Simulation summary

Crystal, Space group, Case, Method, Result, lab value
Hg3S4Zn, "P-43m, cubic", P-42m atomic arrangement, HSE06, unit-cell parameter a 5.800 angstrom; ρ_calc 6.768 g/cm^3; average nearest-neighbor distance 2.443 angstrom, -
Al12CuNi, "R-3, rhombohedral", -, r²SCAN, unit-cell parameter a 7.310 angstrom; c-axis length 13.58 angstrom; ρ_calc 3.536 g/cm^3; average nearest-neighbor distance 2.697 angstrom; minimum distance from Cu to its nearest neighbors 2.754 angstrom; first-shell Cu bond distance (max.) 2.778 angstrom, -
Al2BaNbO6, "I-42m, tetragonal", -, r²SCAN, unit-cell parameter a 5.246 angstrom; c-axis length 7.680 angstrom; ρ_calc 5.973 g/cm^3; average nearest-neighbor distance 2.017 angstrom; minimum distance from O to its nearest neighbors 1.920 angstrom; first-shell O bond distance (max.) 2.092 angstrom, -
MnFe2, Fmmm, +1.6% biaxial strain in the (001) plane, PBEsol, unit-cell parameter a 2.804 angstrom; cell parameter along the b axis 3.976 angstrom; c-axis length 11.76 angstrom; ρ_calc 8.439 g/cm^3; average nearest-neighbor distance 2.405 angstrom; minimum distance from Mn to its nearest neighbors 2.405 angstrom, -
BiIn4Te3, "I4/mmm, tetragonal", -, r²SCAN, unit-cell parameter a 6.232 angstrom; c-axis length 12.47 angstrom; ρ_calc 7.209 g/cm^3; average nearest-neighbor distance 3.116 angstrom, -
AlAu2Pd2, "I4/mmm, tetragonal", -, r²SCAN, unit-cell parameter a 2.930 angstrom; c-axis length 18.21 angstrom; ρ_calc 13.46 g/cm^3; average nearest-neighbor distance 2.696 angstrom, -
CH5NS2, Pc, at 4 GPa, HSE06+D3, unit-cell parameter a 3.776 angstrom; cell parameter along the b axis 5.186 angstrom; c-axis length 9.967 angstrom; ρ_calc 1.620 g/cm^3; average nearest-neighbor distance 1.184 angstrom, -
diantimony pentoxide, "C2/c, monoclinic", -, r²SCAN, unit-cell parameter a 12.69 angstrom; cell parameter along the b axis 4.802 angstrom; c-axis length 5.450 angstrom; ρ_calc 6.662 g/cm^3; average nearest-neighbor distance 1.946 angstrom; lattice parameter β (conventional cell) 103.8 degrees, "a = 12.65, b = 4.78, c = 5.42 Å (powder, X-ray diffraction, on the paper's own axes), density = 6.7 g/cm³"
NiTa3W2, "P4/mmm, tetragonal", -, r²SCAN, unit-cell parameter a 3.249 angstrom; c-axis length 9.092 angstrom; ρ_calc 16.77 g/cm^3; average nearest-neighbor distance 2.720 angstrom; minimum distance from W to its nearest neighbors 2.639 angstrom; first-shell W bond distance (max.) 2.776 angstrom, -
carbon disulphide, "Cmce, orthorhombic", -1.6% biaxial strain parallel to (001), HSE06+D3, unit-cell parameter a 6.528 angstrom; cell parameter along the b axis 5.483 angstrom; ρ_calc 1.433 g/cm^3; average nearest-neighbor distance 1.543 angstrom; minimum distance from C to its nearest neighbors 1.543 angstrom; first-shell C bond distance (max.) 1.543 angstrom, "CS2 (Cmce): a = 6.344, b = 5.524, c = 8.997 Å (single crystal, 143 K, single-crystal X-ray diffraction, on the paper's own axes); unstrained CS2 (Cmce): density = 1.554 g/cm³"
Zr3PbO, Cmcm, -, PBEsol, unit-cell parameter a 3.471 angstrom; cell parameter along the b axis 11.63 angstrom; c-axis length 9.017 angstrom; ρ_calc 9.069 g/cm^3; average nearest-neighbor distance 2.419 angstrom, -
InAl5P3Sb3, P3m1, +1.6% biaxial strain in the (0001) plane, r²SCAN, unit-cell parameter a 4.215 angstrom; c-axis length 20.42 angstrom; ρ_calc 3.740 g/cm^3; average nearest-neighbor distance 2.502 angstrom; minimum distance from In to its nearest neighbors 2.555 angstrom; first-shell In bond distance (max.) 2.721 angstrom, -